Calculated properties

At the r2SCAN+rVV10 level, AgInTeSe in Cc shows a mass per unit volume of 5.86 g/cm3, an energy relative to the most stable decomposition products of 7 meV/atom and a cohesion energy of 3.16 eV atom⁻¹.
According to r2SCAN, Au3PSe4 in P-3m1 (remark: the crystal is unstable) has an energy released on O2 uptake of 6.90 eV per molecule.
At the r2SCAN level, CaAlSiN3 in Cc shows a net magnetic moment μ of 0.00 μB/atom.
At the r2SCAN level, Ni2TaAl in Fm-3m shows a ΔHf of -0.47 eV atom⁻¹.
At the r2SCAN+DMFT at 600 K level, Ti2VO4 in Fdd2 (double counting: following, kelvin: 600) shows a magnetic-ion PDOS normalized to the total DOS at the poorer DMFT gap edge (0 when the gap is absent or determined by a wide band) of 0.00 %.
According to r2SCAN, TbFe4Al8 in I4/mmm (remark: 4f moments left out) has a highest magnetic moment on any atom of 2.01 Bohr magnetons, a net magnetization of 0.43 T, a magnitude of the spin polarization at the Fermi level of 45 % and an energy change from FM to the most stable non-FM ordering of 8 meV per magnetic atom.
According to r2SCAN+rVV10, ZnTe in P6_422 has a shear modulus of 31 GPa and a Young modulus of 80 GPa. In the lab, ZnTe (F-43m) shows a shear modulus of 23.5 GPa. In the lab, ZnTe (zincblende, F-43m) shows a Young's modulus of 64 GPa (isotropic polycrystal average).
At the HSE06 level, chalcopyrite CuBSe2 in I-42d shows a calculated direct gap Eg^dir of 2.39 eV and a calculated band gap in the presence of spin-orbit coupling of 2.35 eV.
At the r2SCAN level, the (1 0 2) LaPd2Al2 surface in P4/nmm shows a surface energy per unit area of 1.32 J m⁻².
At the r2SCAN+rVV10 level, Ca4As2S in I-42d shows a net magnetic moment μ of 0.00 μB/atom.
According to diffusion Monte Carlo on cohesion (with LDA's fixed nodes, against r2SCAN+rVV10), BaSeF in C2/m has a DMC correction to the cohesive energy of -0.19 eV atom⁻¹.
At the the RPA on formation and cohesion (on r2SCAN's orbitals) level, δ-AuSn in P6_3/mmc (remark: from white Sn) shows an energy of formation from the elements within the RPA of -0.153 eV atom⁻¹. When it is measured, the formation enthalpy is -30.5 kJ/mol (at 273 K, by metal solution calorimetry).
According to r2SCAN, the (21-30) Li5PS surface in P6_3/mmc has a surface energy per unit area of 0.62 J m⁻².
According to r2SCAN+DMFT at 600 K, delta-TaN in Fm-3m (double counting: following, bands: r2scan, kelvin: 600) has a magnetic-ion PDOS normalized to the total DOS at the poorer DMFT gap edge (0 when the gap is absent or determined by a wide band) of 0.00 %.
At the AFQMC on cohesion (with the RPA's size correction) level, In3AlP4 in P-43m shows a cohesive energy from auxiliary-field quantum Monte Carlo of 3.605 eV atom⁻¹ and a ratio of the correlation contribution to the total cohesive energy of 45 %.
According to HSE06, BiInSeS2 in Pnma has a calculated band-gap energy of 1.97 eV.
According to r2SCAN+rVV10, Ba2CaP2 in Ibam has an incompressibility of 38 GPa.
At the r2SCAN level, the (6 0 1) Fe8Co2Cu surface in C2/m shows a work function φ of 4.77 eV.
According to r2SCAN, MgGa2HfN4 in I-42m has an electronic dielectric permittivity εel (r2SCAN meta-GGA) of 5.58.
According to diffusion Monte Carlo on cohesion (with LDA's fixed nodes, against r2SCAN), Rb2LiAsO4 in Cmc2_1 has a DMC correction to the cohesive energy of 0.06 eV atom⁻¹.
At the HSE06 level, MgSnN2 in Pmc2_1 shows a calculated band-gap energy of 2.13 eV. Measurements on MgSnN2 (alloy, Fm-3m) find a band gap of 2.3 eV.
At the r2SCAN level, the (1 0 5) Fe3Pt2 surface in I4/mmm shows a surface energy per unit area of 1.85 J m⁻².
At the r2SCAN level, Mn3Al5 in I4/mmm shows a mean atomic volume of 14.1 Å³ per atom.
According to PBEsol, the (100) surface of CoGa4Al in I4/mcm (no spin) has a work function φ of 4.30 eV.
At the r2SCAN+DMFT at 600 K with a fixed double counting level, ZrMn6Sn6 in P6/mmm shows a magnetic-ion PDOS normalized to the total DOS at the poorer DMFT gap edge (0 when the gap is absent or determined by a wide band) of 0.00 %.
At the PBEsol level, Y5Mg24 in I-43m (along: 1 0 0) shows an ideal tensile strength (ITS) of 6.4 GPa and a tensile strain at maximum stress of 16 %.
At the r2SCAN+U level, Fe2B2O5 in P-1 shows a highest magnetic moment on any atom of 3.43 Bohr magnetons, a net magnetization of 0.00 T and an energy change from FM to the most stable non-FM ordering of -4 meV per magnetic atom.
According to r2SCAN, Sc2Ni3Ga5 in Cmc2_1 has a mean atomic volume of 14.9 Å³ per atom.
At the r2SCAN level, Pd2HfGa in P6_3/mmc shows a mean atomic volume of 16.8 Å³ per atom.
According to r2SCAN, BaNb7O9 in P4/mmm has a mass per unit volume of 7.04 g/cm3, an energy relative to the most stable decomposition products of -3 meV/atom, a cohesion energy of 6.79 eV atom⁻¹ and a N(EF) of 0.21 per eV per atom.
According to r2SCAN, Al2IrO6 in Pnnm has a highest magnetic moment on any atom of 1.03 Bohr magnetons, a net magnetization of 0.00 T and an energy change from FM to the most stable non-FM ordering of -87 meV per magnetic atom.
According to G0W0 from r2SCAN, Bi2Pt2O7 in Fd-3m has a smallest vertical quasi-particle gap at the G₀W₀ level with an r²SCAN reference of 2.16 eV and an energy of the minimum direct gap above Eg in r²SCAN-based G₀W₀ of 0.19 eV.